PBEsol predicts that tetragonal Sc2CrCu9 (space group P4/mmm) (using the Sc2CrNi9 cell parameters) has a net magnetic moment μ of 0.35 Bohr magnetons per atom.

HSE06 predicts that monoclinic Co2PdPtMn8 (space group C2/m) (using the Co2PdPtNi8 cell parameters) has a net magnetic moment μ of 2.94 Bohr magnetons per atom.

LDA predicts that cubic BaFeO3 (under uniaxial strain of -2.4% in the [111] direction) has a net magnetic moment μ of 0.69 Bohr magnetons per atom. Measurements on unstrained BaFeO3 (cubic perovskite, Pm-3m) find a saturation moment per atom of 0.7 μB (powder, in a saturating field, magnetisation).

r2SCAN gives monoclinic Mg2Al2MnS6 (space group C2/m) a net magnetic moment μ of 0.45 Bohr magnetons per atom.

LDA predicts that D03 Mn3Si (biaxially strained by +1% in the (001) plane) has a net magnetic moment μ of 0.34 Bohr magnetons per atom.

PBEsol gives rhombohedral MnO (space group R-3m) (biaxially strained by -1.2% in the (0001) plane) a net magnetic moment μ of 0.00 Bohr magnetons per atom.

SCAN+rVV10 predicts that cubic CuSbF6 (space group Fm-3m) has a net magnetic moment μ of 0.02 Bohr magnetons per atom.

r2SCAN predicts that cubic TaCo2 (space group Fd-3m) (magnetic ordering: ferromagnetic) has a net magnetic moment μ of 1.06 Bohr magnetons per atom.

GAM predicts that hexagonal Fe3GaC2 (space group P63/mmc) has a net magnetic moment μ of 0.54 Bohr magnetons per atom.

MVS predicts that tetragonal BaMn2PSb (space group I4mm) (magnetic ordering: ferromagnetic) has a net magnetic moment μ of 1.32 Bohr magnetons per atom.

r2SCAN gives rhombohedral FeNiF6 (space group R-3) (using the FePdF6 cell parameters) (remark: doubtful: the cells may be in different spin or electronic states, so their differences needn't come from the stated change) a net magnetic moment μ of 0.75 Bohr magnetons per atom.

r2SCAN gives cubic PbSrCrSnO6 (space group F-43m) a net magnetic moment μ of 0.20 Bohr magnetons per atom.